Calculated properties

PdNi3 (Cmmm) | LAK | magnetic moment 0.70 μB/atom [expt.: Ni0.75Pd0.25 (alloy, Fm-3m): saturation moment per atom 0.59 μB]
Co3Ni3Cd2N2 (Pmmm) | BLYP | magnetic moment 0.32 μB/atom